Computed values

LaVO4 (space group No. 125); PBEsol; formation energy per atom -3.02 eV per atom
fergusonite LuNbO4 (space group C2/c), Mn substituting for Nb, 1 in 4; PBEsol (remark: doubtful: two programs disagree under PBEsol); ΔE_sub 5.10 eV
V3SiGe5 (space group No. 5); PBEsol; average DOS within approximately ±0.4 eV of the Fermi level 0.516 states/eV per atom; excess enthalpy over a mechanical mixture of P6422 VSi2 and P6422 VGe2 14.50 meV per atom
Ti2Au2AlIn (space group No. 38); WC (remark: doubtful: it includes the strain energy of another functional's geometry); excess enthalpy over a mechanical mixture of P63/mmc TiAuAl and P63/mmc TiAuIn 22.32 meV per atom
YPdZn (space group No. 157), In(Zn) center, substitution level 1/9; HSE06; average DOS within approximately ±0.4 eV of the Fermi level 0.550 states/eV per atom
MnAl (space group Pm-3m), (110) surface, 14.4 Å film; HSE12s; workfunction 4.13 eV
Ti4MnIr (space group No. 123); r2SCAN (remark: doubtful; without LO-TO splitting); highest Γ-point phonon frequency 307 cm-1
Sn3Pt2S10 (space group No. 12), As(S) center (site 1 of 5), substitution level 1/30; rVV10 (remark: doubtful); total spin magnetic moment of the cell 0.444 μ_B; largest local spin magnetic moment μ_spin 0.087 μ_B
CdMnBr4 (space group No. 166), V(Br)^0 center (next to 3 Cd), 24-atom supercell; r2SCAN+rVV10; average nearest-neighbor outward relaxation at the defect site -0.113 Å; largest displacement of a host atom 0.129 Å
PdTl2Br2Cl4 (space group No. 139), (100) slab, 6.9 Å thick layer; HSE06; electron affinity 5.78 eV
In3As2Sb (space group No. 186), V(Sb)^0 center, 36 atoms per supercell, pure elements as reference; PBEsol; ΔEf 1.72 eV
YPtAl (space group No. 62), (010) slab, 4.4 Å thick layer; r2SCAN; workfunction 3.71 eV
Rh3CoGa4 (space group No. 123), (110) slab, 8.4 Å thick layer; PET-OMat-S (machine-learned potential); surface energy 1.16 J/m²
GaAlNAs (space group No. 17), (110) slab, 7.1 Å thick layer; PET-OMAD-S (machine-learned potential); surface energy 0.39 J/m²
MnFe2Co (space group No. 25); HSE06; net spin moment 2.82 μB per atom
Zr4InC2S (space group P-6m2), (11-20) surface, 5.0 Å film; PBEsol; average DOS within approximately ±0.2 eV of the Fermi level 0.674 states/eV per atom
RbCuO2 (space group No. 11); HSE06; cell volume per atom 19.7 Å^3/atom; vs experimental value: RbCuO2 (Cmcm): volume = 19.50 Å³/atom (diffraction)
LuH2O2Cl (space group No. 11); HSE12; computed VBM–CBM gap 6.89 eV
Ir2Sn3 (space group No. 15); r2SCAN; cell volume per atom 21.8 Å^3/atom
Ge11C (space group No. 5), (100) slab, 4.1 Å thick layer; r2SCAN; surface energy 0.56 J/m²
Hf5Pt3 (space group No. 140), V(Pt)^0 center (8-fold site), Hf-rich limit, 32-atom supercell; mBEEF (remark: doubtful: it includes the strain energy of another functional's geometry); ΔEf 2.45 eV
ScPt3Ga3 (space group No. 148), (0001) slab, 11.7 Å thick layer; PBEsol; computed VBM–CBM gap 0.00 eV
MnHfF6 (space group No. 225), Hf(Mn)^0 center, 32 atoms per supercell, pure elements as reference; r2SCAN+rVV10 (remark: doubtful: the run may have ended in a false, metastable or unconverged electronic or spin state); ΔEf 1.97 eV
FrCrSe2 (space group No. 166); HISS; conduction-band effective mass 0.34 m_e
Sr2PdAg3Sb4 (space group No. 115), Ag(Sb)^0 center (site 3 of 3), 40-atom supercell; PBEsol; average DOS within approximately ±0.4 eV of the Fermi level 0.360 states/eV per atom
GdSI, Bi(S) center in a sheet, substitution level 1/12; HSE06 (remark: doubtful); electron affinity 5.04 eV
MgIn2SeSTe2 (space group P1); r2SCAN+D4 (remark: doubtful: it includes the strain energy of another functional's geometry); excess enthalpy over a mechanical mixture of C2 MgIn2Se2Te2 and C2 MgIn2S2Te2 0.352 meV per atom
La2AgCu (space group Pmc21), (110) surface, 7.3 Å film; WC (remark: doubtful: it includes the strain energy of another functional's geometry); surface energy 1.26 J/m²
Zn3Mo2O9 (space group No. 11); HSE06; computed max. energy gap near EF 4.800 eV; computed E_gap (HOMO-LUMO) 4.800 eV
Ca3Zn8In3 (space group No. 12), Cd(In) center (8-fold site), substitution level 1/6; r2SCAN; average DOS within approximately ±0.4 eV of the Fermi level 0.360 states/eV per atom
Mg3Pd4Al2 (space group P-3m1), Cd substituting for Pd (8-fold site), 1 in 16; N12; average DOS within approximately ±0.4 eV of the Fermi level 0.348 states/eV per atom
Co5Si (space group P4/mmm), (110) surface, 7.3 Å film; HSE06 (remark: doubtful: the cells may be in different spin or electronic states, so their differences needn't come from the stated change); net spin moment 1.43 μB per atom